{"compound": "SnPbPAs", "space_group": "R3m, no. 160", "method": "DFT-LDA", "calculated VBM–CBM gap [eV]": 0.37}
{"compound": "SnGeSi", "space_group": "Imm2, no. 44", "system": "+1% uniaxial strain along [100]", "method": "DFT (PBEsol)", "volume per atom [Å³ per atom]": 25.5}
{"compound": "Li4AsCl", "space_group": "R-3m, no. 166", "method": "WC", "m_e* [m0]": 0.21}
{"compound": "ordered FeSe0.75Te0.25", "space_group": "Pmm2, no. 25", "system": "+1% biaxial strain in the (001) plane", "method": "SevenNet-l3i5 (machine-learned potential)", "volume per atom [Å³ per atom]": 16.4}
{"compound": "millerite-type nickel selenide", "method": "rev-vdW-DF2", "density of electronic states g(E) within roughly 0.2 eV on either side of the Fermi level [states/eV per atom]": 0.550, "E − E(P4/nmm) [meV/atom]": -85.95}
{"compound": "B2 IrHf", "space_group": "Pm-3m, no. 221", "method": "r2SCAN meta-GGA", "volume per atom [Å³ per atom]": 17.4}
{"compound": "ScF3", "space_group": "Pm-3m", "expt.": "highest zone-centre phonon 520 cm⁻¹ (powder, infrared absorption band)", "method": "PET-MAD-S 1.6 (machine-learned potential)", "remark": "without LO-TO splitting", "ω_max(Γ) [cm^-1]": 462}
{"compound": "Ru4HfTiSi4", "space_group": "P4/mmm", "method": "DFT (PBEsol)", "calculated VBM–CBM gap [eV]": 0.00}
{"compound": "NiNbSi", "space_group": "F-43m, no. 216", "method": "optB88-vdW", "lowest q = 0 optical phonon frequency ν_opt (minus sign if imaginary) [cm^-1]": 248.1}
{"compound": "CuAuO2", "space_group": "R-3m", "system": "at 6 GPa", "method": "DFT (PBE)", "volume per atom [Å³ per atom]": 11.8}
{"compound": "MoCrN2", "space_group": "R-3m, no. 166", "system": "on the lattice of CrNbN2", "method": "DFT (PBEsol)", "density of electronic states g(E) within roughly 0.2 eV on either side of the Fermi level [states/eV per atom]": 0.704, "mean Fermi velocity ⟨v_F⟩ [10⁵ m/s]": 3.743, "spin polarization near the Fermi level [%]": 23.84, "highest spin moment of any atom [μB]": 2.331}
{"compound": "RuPbO3", "space_group": "Pm-3m, no. 221", "method": "HSE06 hybrid DFT", "highest spin moment of any atom [μB]": 1.110}